Computed values

TiSnSe4 in P3m1, +0.75% uniaxial strain along [0001] by DFT (LDA) → lowest optical phonon at the zone centre (negative if imaginary) 19.02 cm⁻¹
Al2PSb in R3m, no. 160, -1% equibiaxial strain in (0001) by DFT-PBEsol → lowest optical phonon at the zone centre (negative if imaginary) 68.17 cm⁻¹
Sr2ScTaO6 (strontium scandium tantalum oxide) in P4/mmm, no. 123 by SevenNet-0 (machine-learned potential) → lowest optical phonon at the zone centre (negative if imaginary) -69.38 cm⁻¹
GeSi3 in R3m, no. 160 by DFT-PBE → lowest optical phonon at the zone centre (negative if imaginary) 94.55 cm⁻¹
2H-CuAlO2 in P63/mmc by DFT-r2SCAN → lowest optical phonon at the zone centre (negative if imaginary) 76.72 cm⁻¹, mean electronic relative permittivity 5.252; vs measured: CuAlO2 (R-3m): electronic permittivity 5.1 (single crystal, in the basal plane, fit to refractive-index dispersion from interference fringes)
molybdenum disulfide, 2D sheet, uniaxial ε = +1% along the shortest lattice translation by GFN1-xTB (tight binding) → lowest optical phonon at the zone centre (negative if imaginary) 238.7 cm⁻¹
scandium aluminate in R32, no. 155 by rigid-ion Morse (force field) → lowest optical phonon at the zone centre (negative if imaginary) 212.1 cm⁻¹
Ag2Ba2PAs in P-6m2, no. 187 by DFT-PBEsol → lowest optical phonon at the zone centre (negative if imaginary) 68.69 cm⁻¹
NiCoPCl in P3m1, no. 156 by PET-OMat-S (machine-learned potential) → lowest optical phonon at the zone centre (negative if imaginary) 53.57 cm⁻¹
NaCsH2O2 in Pm, no. 6 by MACE-MPA-0 (machine-learned potential) (remark: doubtful: it relaxed to a cell whose proportions differ from the given one's by over 8%) → lowest optical phonon at the zone centre (negative if imaginary) 55.79 cm⁻¹
LaCu2AlO4 (lanthanum copper aluminum oxide) in C2/m, no. 12 by SevenNet-l3i5+D3(BJ) (machine-learned potential) → lowest optical phonon at the zone centre (negative if imaginary) 96.68 cm⁻¹
RbAgI2 in P-3m1, at 3 GPa by WC → lowest optical phonon at the zone centre (negative if imaginary) 71.14 cm⁻¹
ZrGe3Si2N8 in C2 by PET-MAD-S 1.6 (machine-learned potential) → lowest optical phonon at the zone centre (negative if imaginary) 125.7 cm⁻¹
SnTiGe2O8 in Cmmm, no. 65, fixed HfSnGe2O8 cell by DFT-PBEsol → lowest optical phonon at the zone centre (negative if imaginary) 120.1 cm⁻¹, mean electronic relative permittivity 5.494, long-wavelength refractive index (mean over directions) 2.344
Pb6SnSe7 in I4/mmm by GFN1-xTB (tight binding) → lowest optical phonon at the zone centre (negative if imaginary) -41.72 cm⁻¹
tantalum nitride in P63/mmc, no. 194 by DFT-PBE → lowest optical phonon at the zone centre (negative if imaginary) 114.4 cm⁻¹
wurtzite indium phosphide in P63mc, no. 186 by DFT-PBE → lowest optical phonon at the zone centre (negative if imaginary) 53.56 cm⁻¹
InBTeF4 in F-43m, no. 216 by DFT-PBEsol (remark: doubtful) → lowest optical phonon at the zone centre (negative if imaginary) 51.56 cm⁻¹
Cd2SSe in P3m1, no. 156, uniaxially strained by +1.5% along [0001], zero transverse strain by PET-OMAD-S (machine-learned potential) → lowest optical phonon at the zone centre (negative if imaginary) 38.51 cm⁻¹
aluminum nitride, +1.5% equibiaxial strain in (0001) by DFT-PBEsol → lowest optical phonon at the zone centre (negative if imaginary) 240.2 cm⁻¹, mean electronic relative permittivity 4.622; vs measured: unstrained AlN (P63mc): electronic permittivity 4.6
GaAl3N4 in P3m1 by DFT-PBEsol → lowest optical phonon at the zone centre (negative if imaginary) 129.7 cm⁻¹, mean electronic relative permittivity 4.838
Ge3Si5 in Pmm2, no. 25, +3% equibiaxial strain in (001) by PET-OMat-S (machine-learned potential) → lowest optical phonon at the zone centre (negative if imaginary) 83.56 cm⁻¹
Mg3ZnSe4 (magnesium zinc selenide) in R-3m, no. 166 by PET-OMat-S (machine-learned potential) → lowest optical phonon at the zone centre (negative if imaginary) 37.32 cm⁻¹
SnSiC2 in R3m, no. 160, +0.8% equibiaxial strain in (0001) by PET-OMAD-S (machine-learned potential) → lowest optical phonon at the zone centre (negative if imaginary) 169.6 cm⁻¹